Computed values

| formula | symmetry | case | method | atomic volume [Å³ per atom] | measured |
|---|---|---|---|---|---|
| body-centered cubic Pd | - | - | PBEsol | 14.7 | Pd (Fm-3m): volume = 14.75 Å³/atom (diffraction) |
| hafnium tin oxide (HfSnO4) | No. 65 | +2% biaxial strain in the (001) plane | LDA | 12.4 | - |
| hexagonal MoP | - | - | PBE | 14.6 | volume = 14.35 Å³/atom (diffraction) |
| intermetallic Au3Cd2 | No. 12 | +0.5% uniaxial strain along [010] | PBEsol | 17.9 | - |